DFT results

DFT-PBEsol run on ordered InP0.5As0.5 in R-3m finished: V/N = 21.3 Å^3/atom
DFT-PBE run on Ti2TaBa3O9 in P4/mmm, neutral titanium interstitial, cell size N_atoms = 30 finished: maximum atomic displacement in the host lattice = 0.363 Å
AM05 run on Si2GeN4 in P1, antimony-for-germanium substitution (site 2 of 4), 1/4 substitution finished: total spin magnetic moment of the cell = 0.998 μ_B, maximum spin magnetic moment on a single atom = 0.221 μ_B
DFT-PBEsol run on C11b NbSi2 in I4/mmm, Ga substituting for Si, 1 in 18 finished: unit cell dimension a = 3.258 Å, cell length c = 8.254 Å, ⟨dNN⟩ (dopant site, 10-fold coordination) = 2.717 Å, relative variation of the volume per atom = 0.743 %
DFT-PBE run on ordered Ge0.75Si0.25 in Imm2, (010) facet, 13.1 Å film with H-terminated surfaces finished: VBM depth below vacuum = 4.24 eV
DFT-PBE run on RuZrP in Pnma, (001) facet, 7.3-Å-thick slab finished: work function φ = 2.95 eV
MACE-MPA-0 (machine-learned potential) run on GaBiTe3 in C2/m finished: incompressibility = 32 GPa
MACE-MPA-0+D3(BJ) (machine-learned potential) run on Al3In3P3Sb2As in P31m, (10-10) facet, 12.6-Å-thick slab finished: E_surf = 0.44 J/m2
DFT (LDA) run on zinc-blende ZnO, (110) facet, 8.2-Å-thick slab (remark: doubtful: it includes the strain energy of another functional's geometry) finished: E_surf = 1.12 J/m2
DFT-HSE06 run on BiSbTe3, neutral vacant tellurium site (next to 3 Bi and 3 Sb) in a sheet, cell size N_atoms = 35 (remark: doubtful) finished: VBM depth below vacuum = 5.15 eV
SevenNet-0 (machine-learned potential) run on A15 PtNb3 in Pm-3n, neutral platinum-on-niobium antisite defect, Nb-rich case, periodic cell with 32 atoms finished: E_form = 1.12 eV
DFT (LDA) run on CoAl2 in P-3m1 finished: magnetic moment per atom = 0.09 μ_B/atom
DFT-HSE06 run on BN in P-6m2, 2D sheet, 2-layer slab finished: calculated lowest direct band-gap energy E_dir = 5.900 eV [expt.: BN (hexagonal (layered), P63/mmc): smallest direct gap 6.42 eV (film, 300 K, photocurrent excitation spectroscopy)]
MACE-MPA-0+D3(BJ) (machine-learned potential) run on ordered Mg1.5Zn0.5GeO4 in P-3m1 finished: formation energy per atom = -2.28 eV/atom
DFT-PBE run on Al3YN4 in C2/m finished: unit cell dimension a = 9.981 Å, b lattice parameter = 3.010 Å, cell length c = 5.626 Å, mass density = 4.476 g/cm3, average nearest-neighbor distance = 2.036 Å, β angle of the conventional unit cell = 97.44 degrees
MACE-MPA-0+D3(BJ) (machine-learned potential) run on Mo3SSe3Te2 in Cm finished: incompressibility = 50 GPa